Simulation summary

Task: estimate the DFT (r2SCAN) result for InTi$_5$ (space group P$\bar{6}$m2, no. 187) (at a pressure of 10 GPa).
Answer: density of states within about 0.2 eV of the Fermi level 0.826 states/eV per atom

Q: What does DFT (PBEsol) give for ordered Sn$_{0.5}$Si$_{0.5}$SSe (space group C2, no. 5)?
A: The bulk modulus is 18 GPa.

Q: What does r2SCAN+D3(BJ) give for CaAs$_2$S$_4$ (space group R$\bar{3}$m, no. 166)?
A: The volume is 21.0 Å³/atom.

Q: What does r2SCAN+rVV10 give for β-BeO (-1.2% biaxial strain parallel to (001))?
A: The volume is 7.0 Å³/atom.
In the lab, unstrained BeO (P42/mnm) shows a volume of 6.97 Å³/atom (diffraction).

Task: estimate the r2SCAN+D4 result for NaICl$_2$ (space group C2/c, no. 15).
Answer: mean electronic relative permittivity 3.392 and long-wavelength refractive index (mean over directions) 1.842

Task: estimate the PET-OMAD-S (machine-learned potential) result for Ir$_2$Si (space group Fm$\bar{3}$m, no. 225).
Answer: volume 14.5 Å³/atom

Task: estimate the DFT (r2SCAN) result for CsKS (space group R$\bar{3}$m, no. 166) (remark: without LO-TO splitting).
Answer: top optical phonon 181 cm-1

Task: estimate the DFT (PBEsol) result for KRb3AuICl2 (space group Pm).
Answer: bulk modulus 14 GPa

Q: What does DFT (r2SCAN) give for ordered Sr$_{0.5}$Ca$_{0.5}$AgAuSi$_2$ (space group C222, no. 21)?
A: The lowest optical phonon at the zone centre (negative if imaginary) is 59.72 cm⁻¹.

Task: estimate the DFT (PBEsol) result for Si-III.
Answer: volume 18.0 Å³/atom
As measured, Si (Ia-3) has a volume of 18.26 Å³/atom (diffraction).

Task: estimate the rev-vdW-DF2 result for Sr$_2$TeBr$_2$ (space group R$\bar{3}$m, no. 166).
Answer: hole mass (harmonic mean over directions) 0.677 m_e, shear modulus (Hill average) 9.80 GPa, Young's modulus (Hill average) 24.78 GPa, elastic constant C11 42.87 GPa and elastic constant C12 12.20 GPa

Q: What does PET-OMat-S (machine-learned potential) give for Rb$_2$WOCl$_5$ (space group I4mm, no. 107)?
A: The lowest optical phonon at the zone centre (negative if imaginary) is -32.93 cm⁻¹.

Task: estimate the r2SCAN+D3(BJ) result for CuCN (space group R3m) (on the lattice of AgCN) (remark: doubtful: it relaxed to a cell whose proportions differ from the given one's by over 8%).
Answer: calculated smallest direct gap 2.886 eV

Task: estimate the DFT (r2SCAN) result for 3R-WS2 (space group R3m) (+3.6% shear strain between [11-20] and [1-100]).
Answer: calculated band gap 1.27 eV
In experiments on unstrained WS2 (3R, R3m), the optical gap is 2.07 eV.

Q: What does hybrid DFT (HSE06) give for CaMn2P2 (space group P-3m1) (+1.5% uniaxial strain along [0001])?
A: The largest spin moment on one atom is 4.518 μB.
In the lab, CaMn2P2 (P-3m1) shows an ordered moment of 4.2 μB (for Mn, give or take 0.5, at a low temperature, by neutron diffraction, on a single crystal).

Q: What does optB88-vdW give for Sn$_2$Se (space group P6$_3$/mmc, no. 194) (remark: without LO-TO splitting)?
A: The top optical phonon is 128 cm-1.

Q: What does r2SCAN+SOC give for L12 NiPt$_3$?
A: The density of states within about 0.2 eV of the Fermi level is 1.339 states/eV per atom, the largest spin moment on one atom is 0.971 μB and the largest orbital moment on one atom, in size is 0.078 μB.

Task: estimate the rVV10 result for Mg4Cu3Ga (space group P4/mmm) (on the lattice of Mg4Au3Ga) (remark: doubtful).
Answer: density of states within about 0.2 eV of the Fermi level 0.353 states/eV per atom

Q: What does vdW-DF3-opt1 give for InN (space group F$\bar{4}$3m, no. 216) (-2.4% biaxial strain parallel to (001))?
A: The volume is 15.3 Å³/atom.
In the lab, unstrained InN (P63mc) shows a volume of 15.39 Å³/atom (diffraction).

Task: estimate the hybrid DFT (HSE06) result for ordered Cd$_{0.75}$Zn$_{0.25}$Se$_{0.75}$Te$_{0.25}$ (space group Cm, no. 8) (at a pressure of 3 GPa).
Answer: volume 27.4 Å³/atom

Task: estimate the TM result for MgScNO (space group P4/mmm) (at 12 GPa).
Answer: volume 10.0 Å³/atom

Task: estimate the PBE0-1/3 result for InP (+1.2% [110]/[001] shear strain).
Answer: calculated smallest direct gap 2.486 eV
In experiments on unstrained InP (cubic (-43m), F-43m), the band gap is 1.35 eV.

Task: estimate the DFT (PBEsol) result for CSi$_3$ (space group Pmmn, no. 59) (remark: without LO-TO splitting).
Answer: top optical phonon 781 cm-1

Task: estimate the rSCAN result for Sc2TeSe (space group P-6m2) (+4.5% uniaxial strain along [0001]).
Answer: density of states within about 0.2 eV of the Fermi level 0.763 states/eV per atom, mean Fermi velocity 3.001 10⁵ m/s, energy relative to the unstrained cell 12.25 meV/atom and uniaxial stress, positive in tension 3.608 GPa